First-principles data

tetragonal Hf3ZrO8 in P-4m2, neutral antisite Zr on the Hf sublattice (site 2 of 2), 48-atom supercell, referenced to the pure elements by MACE-MPA-0 (machine-learned potential) -> formation energy 0.59 eV
(001) tetragonal lead tungstate surface, film thickness 11.9 Å by HSE06@PBE -> calculated smallest direct gap 4.349 eV; vs measured: bulk PbWO4 (I41/a): band gap 4.7 eV (thermoluminescence and photocurrent)
(110) cubic AuAlGa surface in F-43m, film thickness 6.4 Å by WC (remark: doubtful: it includes the strain energy of another functional's geometry) -> surface energy 1.09 J/m²
tetragonal AgFeAs in P4/nmm by DFT-PBE (remark: without LO-TO splitting) -> highest zone-center phonon 292 cm⁻¹
stannite Cu2HgSiTe4 in I-42m, B substituting for Si, 1 in 4 by DFT-r2SCAN -> substitution energy 1.10 eV
trigonal Li3Ag3Cl5Br in P3m1, neutral Li-site vacancy (site 1 of 3), 36-atom supercell by DFT-PBEsol -> mean outward shift of the defect site's first shell of neighbours 0.137 Å, largest shift of a host atom 0.183 Å
orthorhombic zinc aluminate in Cmcm, In-for-Zn substitution, sublattice concentration 1/6 by DFT-PBEsol -> substitution energy 2.46 eV
(11-20) trigonal Pb3SSeTe surface in P3m1, film thickness 6.4 Å by DFT-PBEsol -> calculated smallest direct gap 0.684 eV
beta-manganese dioxide in P4_2/mnm, neutral O-site vacancy, 24-atom supercell by r2SCAN+rVV10 -> density of states within about 0.4 eV of the Fermi level 0.115 states/eV per atom, net spin moment of the cell 0.009 μB, largest spin moment on one atom 2.918 μB
In2AlAs2Sb in Imm2, Ge substituting for In (next to 4 As), 1 in 10 by PET-MAD-S 1.6 (machine-learned potential) -> substitution energy 0.95 eV
tetragonal GeSi5N8 in I-4, O-for-N substitution (next to 1 Ge and 2 Si), sublattice concentration 1/16 by MACE-MPA-0 (machine-learned potential) -> substitution energy -1.97 eV
rhombohedral indium sulfide in R-3m, 2D form, 3 monolayers by DFT (LDA) -> cleavage energy 0.18 J/m²